First-principles data

Crystal	Space group	Case	measured	Functional	Remark	Result
Na$_{2}$La$_{2}$Zr$_{3}$O$_{10}$	No. 139	fixed Na$_{2}$La$_{2}$Ti$_{3}$O$_{10}$ cell	-	DFT (r2SCAN)	doubtful	hole mass (harmonic mean over directions) 1.354 m_e
antifluorite Rb$_{2}$S	No. 225	-	-	HSE06@PBE	-	calculated smallest direct gap 3.203 eV
WMoS3Se	P3m1	+3% uniaxial strain along [1-100]	-	PET-OMat-S+D3(BJ) (machine-learned potential)	-	energy relative to the unstrained cell 9.428 meV/atom; uniaxial stress, positive in tension 5.550 GPa
Zr$_{3}$Co$_{8}$Al	No. 160	-	-	DFT (PBE)	-	magnetic moment 0.43 μB/atom
InAl2F9	P4/mmm	at 3 GPa	-	hybrid DFT (HSE06)	-	calculated smallest direct gap 7.965 eV
wurtzite MgTe	P63mc	+1% biaxial strain in the (0001) plane	-	DFT (PBEsol)	-	hole mass (harmonic mean over directions) 0.391 m_e
HfO$_{2}$	No. 137	ε$_{biax}$ = -2% in the (110) plane	unstrained HfO2 (phase not stated): band gap = 5.6 eV	GW (G₀W₀@PBE)	-	calculated band gap 6.22 eV
ordered Cd$_{0.25}$Zn$_{0.75}$Te	No. 38	+1.6% axial strain in the [001] direction	-	AM05	-	volume 29.7 Å³/atom
GeBi$_{2}$As$_{2}$I$_{2}$	No. 166	-	-	rev-vdW-DF2	-	lattice constant a 4.198 Å; lattice constant c 41.64 Å; density 7.009 g/cm³; mean distance to the nearest neighbour 2.988 Å
BiSe$_{3}$	No. 123	-	-	r²SCAN+D3(BJ)	doubtful	density of states within about 0.2 eV of the Fermi level 0.617 states/eV per atom; mean Fermi velocity 9.241 10⁵ m/s
ordered Cd$_{0.5}$Zn$_{0.5}$O	No. 156	-	-	DFT (PBEsol)	-	lattice constant a 3.385 Å; lattice constant c 16.87 Å; density 6.242 g/cm³; mean distance to the nearest neighbour 2.048 Å; shortest distance from Zn to its first shell of neighbours 1.943 Å; longest distance from Zn to its first shell of neighbours 2.033 Å
ordered W$_{0.25}$Mo$_{0.75}$S$_{2}$	No. 187	-	-	HSE06@PBE	-	calculated smallest direct gap 2.148 eV
ordered InAl$_{0.5}$Ga$_{0.5}$O$_{3}$	No. 8	-	-	DFT (r2SCAN)	-	calculated smallest direct gap 2.199 eV
L10 PtNi	No. 123	at 16 GPa	-	DFT (PBEsol)	-	lowest optical phonon at the zone centre (negative if imaginary) 219.5 cm⁻¹
Co$_{2}$Ni$_{2}$CuPd	No. 156	-1% axial strain in the [0001] direction	-	DFT (PBE)	-	magnetic moment 0.83 μB/atom
Ga$_{3}$B$_{2}$NP$_{4}$	No. 160	sheared by +6.75% between the [0001] and [11-20] axes	-	DFT (r2SCAN)	-	mean distance to the nearest neighbour 1.991 Å; shortest distance from Ga to its first shell of neighbours 2.067 Å; longest distance from Ga to its first shell of neighbours 2.329 Å
orthorhombic NiSi	No. 62	at 1.5 GPa	-	WC	-	density of states within about 0.2 eV of the Fermi level 0.253 states/eV per atom
Te	No. 221	orthorhombic Pmma input geometry	Te (P3121): volume = 33.99 Å³/atom (diffraction)	r²SCAN+D3(BJ)	-	volume 31.7 Å³/atom
TlFeHf$_{2}$F$_{11}$	No. 12	-	-	PBE+U	-	lattice constant a 9.589 Å; lattice constant b 7.301 Å; lattice constant c 7.766 Å; β of the conventional cell 115.5 °
Ba$_{4}$Bi$_{2}$O	No. 139	-	-	HSE06@PBE	-	calculated smallest direct gap 1.059 eV
Cs$_{2}$Zn$_{3}$N$_{2}$S	No. 191	-	-	DFT (PBE)	doubtful: the gap is so narrow that the bands may be inverted	hole mass (harmonic mean over directions) 0.658 m_e
Ge$_{2}$SbAsTe$_{5}$	No. 156	ε$_{biax}$ = +1.6% in the (0001) plane	-	HSE06@PBE	doubtful: the step to a band edge, which was taken from another method's bands, may not hold here	calculated smallest direct gap 0.478 eV
TaWN2	P-6	-	-	optB88-vdW	-	density of states within about 0.4 eV of the Fermi level 0.470 states/eV per atom
rock-salt HfN	Fm-3m	+0.75% biaxial strain in the (001) plane	-	MACE-MPA-0 (machine-learned potential)	-	energy relative to the unstrained cell 2.198 meV/atom; mean in-plane stress, positive in tension 3.953 GPa